Simulation summary

1. monoclinic SbAsSe₃ (space group P2₁/c), light: 638, lifetime: 1, gap: HSE06, bands: semilocal, electron mobility: 45, hole mobility: 70, shift: -0.06: a photovoltaic cell's simulation (drift-diffusion from r2SCAN+rVV10 and HSE06, with an input set by hand) (remark: with an input set by hand) η_PV (638 nm laser illumination) 26.3 %, open-circuit voltage under 638 nm laser illumination 1.00 V, short-circuit current per unit incident power under 638 nm laser illumination 422 mA/W, fill factor (FF) under a 638 nm laser 62 %
2. tetragonal LuCoGa₅ (space group P4/mmm): r2SCAN magnetic moment per atom 0.00 μB per atom
3. ZnMn3O7·3H2O (space group R-3): r2SCAN+U+rVV10 (remark: the magnetic order is undecided) maximum local magnetic moment 2.61 μ_B, magnetization 0.63 T, energy of the lowest non-ferromagnetic order relative to the ferromagnetic state 0.0 meV per magnetic atom
4. CuFeO3 (space group R-3): r2SCAN+U E_form -1.17 eV atom⁻¹
5. GeAs2S6 (space group R3): r2SCAN+rVV10 E_form -0.03 eV atom⁻¹
6. tetragonal Zn₃MnS₄ (space group I-42m): r2SCAN+rVV10 compression modulus 76 GPa
7. monoclinic ZnRuO₄ (space group P2/c), (101) surface plane: r2SCAN surface energy γ 0.67 J/m^2
8. trigonal K₃FeAs₂O₆ (space group P-3m1): HSE06 (remark: the magnetic order is undecided) maximum local magnetic moment 4.09 μ_B, magnetization 0.00 T, energy of the lowest non-ferromagnetic order relative to the ferromagnetic state 0.0 meV per magnetic atom
9. orthorhombic VSn₂ (space group Fddd), u: 5.9, double counting: fixed, bands: pbesol, kelvin: 600: PBEsol+DMFT at 600 K with U = 5.9 eV and a fixed double counting, paramagnetic paramagnetic DMFT band gap 0.0 eV, effective mass enhancement from dynamical mean-field theory 1.57, γ_DMFT per f.u. 9.8 mJ/(mol K²), largest persistent on-site moment along one axis in the paramagnetic DMFT solution 0.59 μ_B, largest equal-time local moment along one axis in DMFT 2.03 μ_B
10. rhombohedral In₆ReO₁₂ (space group R-3): r2SCAN magnetic moment per atom 0.00 μB per atom
11. marcasite-type OsP2 (space group Pnnm), (010) surface: r2SCAN surface energy γ 2.01 J/m^2
12. orthorhombic strontium orthoplumbate (space group Pbam): HSE06 calculated bandgap 2.63 eV [experiment: optical gap = 1.75 eV (roughly, at room temperature, by diffuse reflectance, on a powder)]
13. hexagonal C₆O₃N₆ (space group P6₃/m), (21-30) surface plane: r2SCAN+D4 surface energy γ 0.11 J/m^2
14. hexagonal Rb₂In₂As₂O (space group P6₃/mmc): r2SCAN+rVV10 modulus of rigidity 21 GPa, E-modulus 53 GPa
15. rhombohedral Ti₅TaOs₄ (space group R-3m), (10-11) surface plane: r2SCAN surface energy γ 2.97 J/m^2
16. cubic magnesia (space group Fm-3m): diffusion Monte Carlo on cohesion (with LDA's fixed nodes, against r2SCAN) DMC correction to E_coh -0.11 eV atom⁻¹